Calculated properties

Br5K2P (#107) by mBEEF → volume 34.5 Å³ per atom
InRuZnZr (#216) by PBEsol → volume 16.9 Å³ per atom
WZr4 (#87) by r²SCAN+rVV10 → volume 21.4 Å³ per atom
NbTa2W5 (#139) by PET-OMAD-S (machine-learned potential) → volume 16.3 Å³ per atom
AuLiO2Te2Y2 (#115) by HISS → volume 19.7 Å³ per atom
SiTe (Cmc21) by r²SCAN+D4 → volume 28.9 Å³ per atom
Ag4Ti2SeSTe4 (Cm) by PET-MAD-S 1.6 (machine-learned potential) → volume 28.8 Å³ per atom
GaMg2Pt2 (#12) by PET-OMat-S (machine-learned potential) → volume 17.8 Å³ per atom
In5IrLa (#123) by PBEsol → volume 23.6 Å³ per atom
GeIn2Te (#122), under biaxial strain of +1.6% in the (001) plane by vdW-DF-cx → volume 33.8 Å³ per atom
InVO4 (Cmcm), -1.5% biaxial strain in the (100) plane by LDA → volume 12.9 Å³ per atom [measured: unstrained InVO4 (Cmcm): volume = 13.53 Å³/atom (diffraction)]
CaCuSn (#129) by r²SCAN+rVV10 → volume 22.9 Å³ per atom
YSc3Ga2N6 (P2/m) by r²SCAN → volume 11.4 Å³ per atom
ordered Ba0.25Sr0.75O (#221), under biaxial strain of -2% in the (001) plane by HISS → volume 17.6 Å³ per atom
GaHfSi (#74) by SG4 → volume 15.8 Å³ per atom
PS4Sc4 (#87) by SCAN → volume 19.8 Å³ per atom
Ga2LaNi2 (#139) by PBEsol → volume 17.1 Å³ per atom
D022 Ni3V, under biaxial strain of -1.5% in the (001) plane by TM → volume 10.7 Å³ per atom [measured: unstrained Ni3V (I4/mmm): volume = 11.14 Å³/atom (diffraction)]
Au2BaSn2 (#11) by BEEF-vdW → volume 28.0 Å³ per atom [measured: Au2BaSn2 (P4/nmm): volume = 25.76 Å³/atom (273 K, diffraction)]
Ir2ZnZr (#123) by r²SCAN → volume 15.5 Å³ per atom
3R-tantalum disulphide by rVV10 → volume 20.0 Å³ per atom [measured: TaS2 (Fmm2): volume = 35.06 Å³/atom (diffraction)]
AlNiP (#139) by r²SCAN → volume 13.1 Å³ per atom
AlAuHf (#216) by optPBE-vdW → volume 20.7 Å³ per atom
SnPbGe3Si3 (Pm), -2% biaxial strain in the (001) plane by PET-OMAD-S (machine-learned potential) → volume 24.1 Å³ per atom
ordered Sn0.25Si0.75 (#59) by PET-OMAD-S (machine-learned potential) → volume 23.2 Å³ per atom
Ni4OSe3 (#121) by PBEsol (remark: doubtful: it relaxed to a cell whose proportions differ from the given one's by over 8%) → volume 15.0 Å³ per atom
TiTa2W3 (P4/mmm) by PET-OMAD-S (machine-learned potential) → volume 16.2 Å³ per atom
Ba2SrPbPt2O6 (Cm), +0.8% biaxial strain in the (010) plane by r²SCAN → volume 16.8 Å³ per atom
Mg2Al2S3Te2 (P-3m1), at 1.5 GPa by r²SCAN+D3(BJ) → volume 23.0 Å³ per atom
Ga2B2N2SbAs (Cm) by MS0 → volume 13.9 Å³ per atom
CrNb5 (#65), at p = 15 GPa by r²SCAN → volume 15.8 Å³ per atom
Co4HfNbSi4 (#65) by HSE12s → volume 12.6 Å³ per atom